Lu<sub>2</sub>Hf<sub>2</sub>O<sub>5</sub>Se<sub>2</sub> [I4/mmm] (in the La<sub>2</sub>Hf<sub>2</sub>O<sub>5</sub>Se<sub>2</sub> lattice) was studied in hybrid DFT (HSE06), where its calculated smallest direct gap equals 3.158 eV.
clausthalite (lead(II) selenide) (strained +3% in shear between [110] and [001]) was studied in DFT (r2SCAN), where its calculated smallest direct gap equals 0.646 eV. Experiment gives unstrained PbSe (rocksalt, Fm-3m) a smallest direct gap of 0.29 eV (300 K, direct).
KLi<sub>6</sub>BiO<sub>6</sub> [R-3m] was studied in HSE03, where its calculated smallest direct gap equals 3.065 eV.
InGa<sub>2</sub>AlAs<sub>4</sub> [R3m] was studied in hybrid DFT (HSE06), where its calculated smallest direct gap equals 0.891 eV.
Within RS-DDH, CsAuMgTe<sub>2</sub> [Cmme] is found to have a calculated smallest direct gap of 3.596 eV.
Within hybrid DFT (HSE06), HfO2 [C2/m] (on the lattice of TiO2) is found to have a calculated smallest direct gap of 6.441 eV. Experiment gives unstrained HfO2 (monoclinic, P21/c) a smallest direct gap of 5.61 eV (powder, 300 K, diffuse reflectance).
RbLaPbF<sub>6</sub> [P3] was studied in DFT (PBEsol), where its calculated smallest direct gap equals 5.123 eV.
ZrGe2C3 [Imm2] was studied in PBE0-1/3, where its calculated smallest direct gap equals 2.767 eV.
Within hybrid DFT (HSE06), LuBiO<sub>4</sub> [C2/c] (in the ScBiO<sub>4</sub> lattice) is found to have a calculated smallest direct gap of 2.525 eV.
Mg<sub>6</sub>NPSb<sub>2</sub> [Fm-3m] was studied in WC, where its calculated smallest direct gap equals 0.705 eV.
YScN2 [C2/m] was studied in HISS, where its calculated smallest direct gap equals 2.088 eV and its hole mass (harmonic mean over directions) equals 0.373 m_e.
InGa<sub>4</sub>P<sub>5</sub> [R3m] was studied in hybrid DFT (HSE06), where its calculated smallest direct gap equals 2.022 eV.
gallium tantalate [Cmmm] was studied in DFT (PBEsol), where its calculated smallest direct gap equals 1.952 eV.
HgGeS [P3m1] ((0001) biaxial strain, ε<sub>∥</sub> = +2.4%, ε<sub>⊥</sub> = 0) was studied in hybrid DFT (HSE06), where its calculated smallest direct gap equals 1.916 eV.
AgAl3As2Te2 [P-4m2] (-0.8% biaxial strain in the (100) plane) was studied in DD-RSH-CAM, where its calculated smallest direct gap equals 1.763 eV.
Within evGW@r2SCAN, Tl<sub>2</sub>SCl<sub>4</sub>IBr [I4mm] is found to have a calculated smallest direct gap of 3.610 eV.
Ca4SeTe3 [Cmmm] (+3% uniaxial strain along [010], other dimensions held) was studied in DFT (LDA), where its calculated smallest direct gap equals 1.464 eV.
Ag<sub>2</sub>CdSnBr<sub>6</sub> [R3] was studied in evGW0@r2SCAN, where its calculated smallest direct gap equals 3.814 eV.
VRuAs [F-43m] was studied in HSE12s, where its calculated smallest direct gap equals 1.874 eV.
BaZrP<sub>2</sub>O<sub>8</sub> [C2/m] (in the BaGeP<sub>2</sub>O<sub>8</sub> lattice) was studied in hybrid DFT (HSE06), where its calculated smallest direct gap equals 6.401 eV.
Within hybrid DFT (HSE06), Cs<sub>4</sub>AuHCl<sub>2</sub> [P2/m] (+1.5% strain applied along the [010] axis) is found to have a calculated smallest direct gap of 3.338 eV, an energy relative to the unstrained cell of 0.349 meV/atom and a uniaxial stress, positive in tension of 0.170 GPa.
AlVO4 [C2/m] was studied in DFT (PBEsol), where its calculated smallest direct gap equals 2.433 eV.
Al<sub>3</sub>P<sub>2</sub>As [P3m1] (+1.5% strain applied along the [1-100] axis) was studied in r2SCANh, where its calculated smallest direct gap equals 3.321 eV.
AlInSe<sub>2</sub> [Cm] was studied in r2SCAN0, where its calculated smallest direct gap equals 2.905 eV.